Calculated properties

When Mg2Cu3Zn3 in Amm2 is calculated with r2SCAN, the intrinsic resistivity at 300 K is 7.1 μΩ·cm.
As measured, unstrained Lu (P63/mmc) has a resistivity of 58.2 μΩ cm (polycrystal, 295 K, handbook value). We ran r2SCAN on Lu in P63/mmc (+2% biaxial strain in the (11-20) plane) and found that its intrinsic resistivity at 300 K is 57.5 μΩ·cm.
We ran PBEsol on Hf2CN in P63/mmc and found that its intrinsic resistivity at 300 K is 35.2 μΩ·cm.
When TiNbIr6 in P4/mmm is calculated with r2SCAN, the intrinsic resistivity at 300 K is 10.5 μΩ·cm.
We ran PBEsol on Sr2CuIn3 in Cm (in the unit cell of Sr2AuIn3) and found that its intrinsic resistivity at 300 K is 54.6 μΩ·cm.
We ran r2SCAN on MgTiAuAg in F-43m and found that its intrinsic resistivity at 300 K is 30.2 μΩ·cm.
We ran PBEsol on Ca4CuZn in P4/mmm (in the unit cell of Ca4AuZn) and found that its intrinsic resistivity at 300 K is 20.5 μΩ·cm.
When Ti4CuGa in I422 is calculated with PBEsol (remark: doubtful), the intrinsic resistivity at 300 K is 122.7 μΩ·cm.